## θ-Al₂Cu
optB88-vdW results
volume: 15.0 Å³ per atom
measured: volume = 14.96 Å³/atom (diffraction)

## V₆BaO₁₁ (P6₃/mmc)
revPBE+D3 results
bulk modulus: 196 GPa

## tetragonal Na3PS4 (P-421c)
r2SCAN0 results
lattice constant a: 6.912 Å
lattice constant c: 7.098 Å
measured: a = 6.952, c = 7.076 Å (tetragonal)

## Au₃Tm (Pmmn)
MACE-MPA-0 (a learned potential that was trained on PBE), at its own relaxed structure and not DFT's results
formation energy: -0.73 eV per atom

## CrS (C2/c)
MACE-MPA-0 (a learned potential that was trained on PBE), at its own relaxed structure and not DFT's results
remark: in space group P6_3/mmc
volume: 14.3 Å³ per atom
measured: CrS (P63/mmc): volume = 14.81 Å³/atom (diffraction)

## omeiite (OsAs₂) (Pnnm)
BEEF-vdW results
volume: 17.6 Å³ per atom
measured: volume = 16.66 Å³/atom (298 K, diffraction)

## rocksalt AgF (Fm-3m)
PET-OMat, harmonic, on a structure that the potential relaxed and DFT didn't results
TO phonon at Γ: 165 cm⁻¹
measured: zone-centre TO phonon = 170 cm⁻¹ (NaCl structure)

## Sn₂K₂S₅ (C2/c)
r²SCAN results
calculated band gap: 1.85 eV
measured: band gap = 2.36 eV (monoclinic)

## InSb-I
r2SCAN0 results
calculated least direct gap: 1.20 eV
measured: band gap = 0.18 eV (sphalerite, at Γ)

## TaKO₃ (Pm-3m)
r²SCAN results
remark: of the electrons alone, at long wavelengths
refractive index: 2.22
birefringence: 0.000
measured: refractive index = 2.24 (cubic, single crystal, at 623 nm)

## AlSc₂ (P6₃/mmc)
r2SCAN+D4 results
lattice constant a: 4.876 Å
lattice constant c: 6.144 Å
measured: a = 4.888, c = 6.166 Å (Ni2In type, powder, X-ray diffraction)

## szomolnokite (FeSO₄·H₂O) (C2/c)
r2SCAN+D3 results
remark: D3 may have made this false
formation energy: -1.38 eV per atom
measured: formation enthalpy = -1243.7 kJ/mol for FeSO4(H2O), or -1.4322 eV/atom (298 K)